When Ru2TiGe (Fm-3m) is calculated with BEEF-vdW, the unit cell dimension a is 6.092 angstrom. Measurements on Ru2TiGe (Fm-3m) find a = 6.034 Å (polycrystal, 300 K, powder X-ray diffraction).
We ran optB86b-vdW on rock-salt sodium bromide (Fm-3m, No. 225) and found that its unit cell dimension a is 5.946 angstrom. Measurements on NaBr (Fm-3m) find a = 5.94 Å (NaCl structure, x-ray diffraction).
We ran r²SCAN+rVV10 on NaCl-type barium telluride and found that its unit cell dimension a is 7.016 angstrom. Measurements on it find a = 6.99 Å (powder, X-ray diffraction).
When CsLu7S11 (Cmce, No. 64) is calculated with DFT-LDA, the unit cell dimension a is 14.872 angstrom, the unit-cell parameter b is 13.066 angstrom and the c lattice constant is 18.392 angstrom. Measurements on it find a = 15.228, b = 13.357, c = 18.777 Å (293 K, diffraction, on the paper's own axes).
We ran HSE06+D3 on marcasite-type ruthenium diphosphide and found that its unit cell dimension a is 5.050 angstrom, its unit-cell parameter b is 5.822 angstrom and its c lattice constant is 2.818 angstrom. Experiment gives RuP2 (Pnnm) a = 5.117, b = 5.891, c = 2.871 Å (diffraction, on the paper's own axes).
We ran rVV10 on GdNi (Cmcm, No. 63) and found that its unit cell dimension a is 3.778 angstrom, its unit-cell parameter b is 10.364 angstrom and its c lattice constant is 4.245 angstrom. Experiment gives it a = 3.778, b = 10.365, c = 4.221 Å (diffraction, on the paper's own axes).
When orthoferrite SmFeO3 (Pnma) is calculated with vdW-DF2, the unit cell dimension a is 5.813 angstrom, the unit-cell parameter b is 7.854 angstrom and the c lattice constant is 5.494 angstrom. Experiment gives it a = 5.591, b = 7.711, c = 5.402 Å (295 K, powder XRD, on the paper's own axes).
When strontianite (strontium carbonate) is calculated with PBE+D3, the unit cell dimension a is 6.029 angstrom, the unit-cell parameter b is 5.129 angstrom and the c lattice constant is 8.429 angstrom. Experiment gives SrCO3 (Pnma) a = 6.023 Å (powder X-ray diffraction, on the paper's own axes).